rhombohedral ordered Sn0.375Si0.625 (R3m), under an applied pressure of 8 GPa by DFT (r2SCAN) → lattice constant a 4.021 Å, lattice constant c 39.60 Å, density 4.461 g/cm³, mean distance to the nearest neighbour 2.431 Å, shortest distance from Sn to its first shell of neighbours 2.491 Å, longest distance from Sn to its first shell of neighbours 2.531 Å
orthorhombic TiGe (Cmcm), in the ZrGe lattice by DFT (r2SCAN) → density of states within about 0.2 eV of the Fermi level 0.712 states/eV per atom, mean Fermi velocity 2.611 10⁵ m/s
rhombohedral InGa5Sb6 (R3), (0001) in-plane biaxial strain of +1% by DFT-PBEsol → energy relative to the unstrained cell 2.072 meV/atom, mean in-plane stress, positive in tension 1.106 GPa
cubic Rb2AgAsF6 (Fm-3m), in the Rb2NaAsF6 lattice by r2SCAN+D3(BJ)-ATM → lowest optical phonon at the zone centre (negative if imaginary) -69.85 cm⁻¹, mean electronic relative permittivity 3.013, long-wavelength refractive index (mean over directions) 1.736, birefringence (extraordinary less ordinary index) 0.000
SnPbSi2O8 (P2/m) by DFT-PBEsol → volume 10.3 Å³ per atom
tetragonal CsClF (I4/mmm) by SG4 → shear modulus (Hill average) 7.46 GPa, Young's modulus (Hill average) 19.54 GPa, elastic constant C11 25.08 GPa, elastic constant C12 12.36 GPa, elastic constant C13 9.50 GPa
delafossite PdCoO2, under an applied pressure of 7.5 GPa by DFT-PBEsol → computed band gap 0.00 eV; vs experimental value: PdCoO2 (R-3m) at ambient pressure: band gap = 0 eV (a metal, no gap)
TaO (P4/nmm), +2.4% uniaxial strain along [001], other dimensions held by rSCAN → density of states within about 0.2 eV of the Fermi level 0.655 states/eV per atom, mean Fermi velocity 3.809 10⁵ m/s
Hf3Zr (Pmm2) by DFT (r2SCAN) → electron-phonon coupling constant λ 0.408, electrons' mean free path at 300 K 4.988 nm
monoclinic HfZrNiS4 (Cm) by DFT-PBEsol → shear modulus (Hill average) 45.44 GPa, Young's modulus (Hill average) 114.7 GPa, highest zone-centre vibration of the computed cell 387.9 cm⁻¹, energy of mixing from Zr2NiS4 and Hf2NiS4 in the Cm structure 2.823 meV/atom, Poisson's ratio (Hill average) 0.262, longitudinal speed of sound in a polycrystal 4.892 km/s
CdI2-type silicon(IV) sulfide (P-3m1), under an applied pressure of 1.5 GPa by r2SCAN+D3(BJ) → lowest optical phonon at the zone centre (negative if imaginary) 247.8 cm⁻¹, mean lattice thermal conductivity at 300 K 29.03 W/(m K), lattice thermal conductivity across the c axis at 300 K 40.77 W/(m K), lattice thermal conductivity along the c axis at 300 K 5.556 W/(m K), mean lattice thermal conductivity at 300 K with a single isotope of each element 29.54 W/(m K)
orthorhombic nickel monoboride (NiB) (Cmcm), uniaxial [010] strain of -4.5% by DFT (r2SCAN) → lowest optical phonon at the zone centre (negative if imaginary) 220.2 cm⁻¹
tetragonal bismuth oxyselenide (Bi2O2Se) (I4/mmm), (110) in-plane biaxial strain of -3% by SCAN+rVV10 → computed smallest direct gap 1.635 eV
monoclinic ordered In0.75Ga0.25P0.5As0.5 (Cm) by r2SCAN0 → volume 25.2 Å³ per atom
W2B3 (Imm2) by PET-OMat-S (machine-learned potential) → formation energy -0.28 eV per atom
AgIn3As2S2 (P-4m2), at 4.5 GPa by DFT (r2SCAN) → lowest optical phonon at the zone centre (negative if imaginary) 18.99 cm⁻¹
rhombohedral HfSn2S6 (R-3) by HSE06+D3(BJ) → computed smallest direct gap 1.868 eV, hole mass (harmonic mean over directions) 0.554 m_e, shear modulus (Hill average) 25.37 GPa, Young's modulus (Hill average) 63.33 GPa, elastic constant C11 133.2 GPa, elastic constant C12 39.06 GPa
BaB2SnO6 (R-3) by r2SCANh → volume 12.8 Å³ per atom
NbWRu6Si4 (I4/mmm), -0.5% uniaxial strain along [001] by PET-OMAD-S (machine-learned potential) → lowest optical phonon at the zone centre (negative if imaginary) 73.26 cm⁻¹
tetragonal AuIn2SbTe2 (I-4m2) by rev-vdW-DF2 → lowest optical phonon at the zone centre (negative if imaginary) 18.76 cm⁻¹
tetragonal ZrVSi (P4/nmm) by DFT (r2SCAN) → formation energy -0.81 eV per atom
tetragonal Ti4Mn (I4/m), in the Ti4Mo lattice by DFT-PBEsol (remark: without LO-TO splitting) → highest zone-center phonon 262 cm⁻¹
trigonal CsSnGaCl6 (P312) by MS-B86bl → computed smallest direct gap 3.220 eV
monoclinic CGe2Pb3Si2 (Cm) by DFT (r2SCAN) → formation energy 0.51 eV per atom
hexagonal Ti2PtPdGa2 (P-6m2), under an applied pressure of 8 GPa by hybrid DFT (HSE06) → lowest optical phonon at the zone centre (negative if imaginary) 68.07 cm⁻¹
MgZrGa2 (P4/mmm) by PET-OMAD-S (machine-learned potential) → elastic constant C44 56.31 GPa, Poisson's ratio (Hill average) 0.235, longitudinal speed of sound in a polycrystal 4.895 km/s, transverse speed of sound in a polycrystal 2.881 km/s, elastic Debye temperature 366.2 K
monoclinic Be2ZnSe3 (Cc), (001) in-plane biaxial strain of +3.6% by PET-OMat-S (machine-learned potential) → volume 20.4 Å³ per atom
zinc orthosilicate phase II by DD-RSH-CAM+SOC → computed band gap 6.85 eV; vs experimental value: Zn2SiO4 (willemite, R-3): band gap = 5.4 eV
orthorhombic Ni2CuIn3 (Cmmm) by DFT-PBEsol → bulk modulus 111 GPa
ZnTiO3 (P-1), +2% biaxial strain in the (001) plane, other dimensions held by DFT-PBEsol (remark: without LO-TO splitting) → highest zone-center phonon 831 cm⁻¹
hexagonal TiZrCGe (P-6m2) by DFT (r2SCAN) → volume 14.9 Å³ per atom
tetragonal Nb2NiAl8 (P4/mmm) by DFT (r2SCAN) → resistivity from phonons at 300 K (in the basal plane) 36.83 μΩ cm, resistivity from phonons at 300 K (along c) 43.89 μΩ cm, electron-phonon coupling constant λ 0.690, electrons' mean free path at 300 K 4.062 nm